zinc-blende BP
functional: PBEsol
calculated energy gap: 1.12 eV
observed: band gap 2.1 eV (indirect)

NbSe2Br2 [P-1], 2D form, layer count 2
functional: PBE+D3(BJ)
remark: doubtful
hole effective mass (harmonic mean over directions): 3.547 m0

NbWS3Se [P3m1], Va_Nb[0] defect, 24-atom simulation cell, with respect to the elemental phases
functional: optB88-vdW
remark: doubtful: it includes the strain energy of another functional's geometry
E_form: 5.39 eV

rhombohedral SbI3 [R-3], 2D form, layer count 2
functional: PBE+D3(BJ)
calculated energy gap: 2.10 eV
observed: bulk SbI3 (R-3): band gap 2.2 eV

Mg10ZnCdO12 [P-1]
functional: PBE+D3
me*: 0.31 m0

chalcopyrite CuGaS2 [I-42d]
functional: PBEsol
a-axis lattice constant: 5.310 Å
unit cell dimension c: 10.55 Å
observed: a = 5.36 Å (298 K)

MgGeBr6 [R3]
functional: PBEsol+D3(BJ)
me*: 0.55 m0

Mg5Zn3Se6Te2 [P1]
functional: LDA
me*: 0.15 m0

Mn3VIn2B4 [Cm]
functional: PBE
magnetic moment per atom: 0.29 μ_B/atom

Nb2Se3 [P21/m]
functional: PBE
V/N: 20.6 Å³/atom
observed: volume 20.02 Å³/atom (diffraction)

(101)-oriented CoIrSi4 surface [P4/mmm], slab thickness = 6.4 Å
functional: PBE
density of states within about 0.2 eV of the Fermi energy: 0.487 states/eV per atom

LiGeSi [R3m]
functional: PBE
a-axis lattice constant: 3.871 Å
unit cell dimension c: 13.32 Å
density: 3.103 g/cm^3
mean nearest-neighbour distance: 2.524 Å
minimum nearest-neighbour distance: 2.435 Å

Au6CdZrSe3S3 [R3]
functional: PBEsol
energy relative to the composition-weighted average of Au6CdZrSe6 and Au6CdZrS6 in their R3 forms: 14.07 meV atom⁻¹

Nb3Al8 [C2/m]
functional: PET-OMat-S (machine-learned potential)
V/N: 16.2 Å³/atom

LaCu2Si2 [I4/mmm]
functional: r²SCAN
density of states within about 0.2 eV of the Fermi energy: 0.273 states/eV per atom

(100)-oriented NaMnSb surface [P4/nmm], slab thickness = 6.5 Å
functional: MACE-MPA-0 (machine-learned potential)
remark: not the ground state
surface energy: 0.51 J/m2